Computed values

We ran SevenNet-l3i5 (machine-learned potential) on Mg2SiGeO6 (P1) and found that its volume is 10.4 Å^3/atom.
We ran DFT-PBEsol on Al$_2$InGaP$_4$ (P$\bar{4}$2m, No. 111) and found that its volume is 21.5 Å^3/atom.
We ran rVV10 on 1T-hafnium diselenide and found that its volume is 25.9 Å^3/atom.
We ran DFT-PBE on WC-type molybdenum monocarbide and found that its volume is 10.4 Å^3/atom.
When Ta$_2$NbC$_3$ (Fmmm, No. 69) is calculated with DFT-PBE, the volume is 11.2 Å^3/atom.
We ran PET-OMat-S (machine-learned potential) on Si$_6$Ge$_3$CSn$_2$ (P1, No. 1) and found that its volume is 21.1 Å^3/atom.
When NaCu$_4$S$_3$O (P3m1, No. 156) is calculated with DFT-PBEsol, the volume is 15.2 Å^3/atom.
We ran DFT-r2SCAN on Cs5Rb6NaO12 (Pmm2) and found that its volume is 23.6 Å^3/atom.
We ran DFT-PBE on Ag$_2$In (R3m, No. 160) and found that its volume is 20.3 Å^3/atom.
We ran DFT-PBEsol on PtAuGe8 (C222) and found that its volume is 18.1 Å^3/atom.
We ran PBE+D3(BJ) on Bi$_2$Sb$_2$SSe$_5$ (Pm, No. 6) and found that its volume is 26.8 Å^3/atom.
When NaH (Fm-3m) is measured, the volume is 14.53 Å³/atom (diffraction). We ran DFT-PBE on NaH (Fm-3m) and found that its volume is 14.1 Å^3/atom.
When Li$_2$AlGaTe$_4$ (I$\bar{4}$, No. 82) is calculated with PET-OMat-S (machine-learned potential), the volume is 30.7 Å^3/atom.
Experimentally, CoB (Pnma) has a volume of 7.86 Å³/atom (diffraction). When cobalt monoboride (Pnma, No. 62) is calculated with DFT-PBEsol, the volume is 7.5 Å^3/atom.
We ran r2SCAN+rVV10 on Ga3AlN3P (Cm) and found that its volume is 13.0 Å^3/atom.
When LiMg$_2$Ag (Fm$\bar{3}$m, No. 225) is calculated with PET-MAD-S 1.6 (machine-learned potential), the volume is 18.1 Å^3/atom.
We ran MACE-MPA-0 (machine-learned potential) on VMo$_4$ (Fmmm, No. 69) and found that its volume is 15.3 Å^3/atom.
When ordered Sn$_{0.5}$Ge$_{0.5}$ (P6$_3$mc, No. 186) is calculated with DFT-r2SCAN, the volume is 28.8 Å^3/atom.
When Ga2AsN (P-4m2) is calculated with DFT-PBE, the volume is 17.1 Å^3/atom.
We ran DFT-PBEsol on ordered Sc$_{0.75}$Al$_{0.25}$N (Pm$\bar{3}$m, No. 221) and found that its volume is 10.6 Å^3/atom.
When scacchite (MnCl2) (R-3m) is calculated with rev-vdW-DF2 (remark: not the ground state), the volume is 22.4 Å^3/atom.
When ordered Hf$_{0.5}$Ti$_{0.5}$O$_2$ (Pc, No. 7) is calculated with PBE+rVV10L, the volume is 10.9 Å^3/atom.
When SiGe$_2$N$_4$ (I$\bar{4}$2d, No. 122) is calculated with PET-OMAD-S+D3(BJ) (machine-learned potential), the volume is 10.6 Å^3/atom.
When Al4PAs3 (Pmm2) is calculated with DFT-r2SCAN, the volume is 22.2 Å^3/atom.
We ran DFT-PBEsol on hexagonal Pd$_2$Ge and found that its volume is 14.7 Å^3/atom.
We ran DFT-PBEsol on Bi$_2$FeRuO$_6$ (R3, No. 146) and found that its volume is 12.1 Å^3/atom.
We ran DFT-PBE on HfNbCN (R3m, No. 160) and found that its volume is 11.6 Å^3/atom.
Experimentally, WN2 (R-3m) has a volume of 13.18 Å³/atom (diffraction). When tungsten dinitride (P$\bar{6}$m2, No. 187) is calculated with PET-OMat-S (machine-learned potential), the volume is 9.7 Å^3/atom.
We ran DFT-PBE on ScTlS2 (P63/mmc) and found that its volume is 23.5 Å^3/atom.
We ran PET-OMat-S (machine-learned potential) on HfZr$_3$Ge$_4$Si$_4$ (C222, No. 21) and found that its volume is 17.4 Å^3/atom.
We ran PET-OMAD-S (machine-learned potential) on Li$_2$AlInSe$_4$ (I$\bar{4}$, No. 82) and found that its volume is 24.3 Å^3/atom.
When WCu (P4/nmm, No. 129) is calculated with PET-OMat-S (machine-learned potential), the volume is 14.3 Å^3/atom.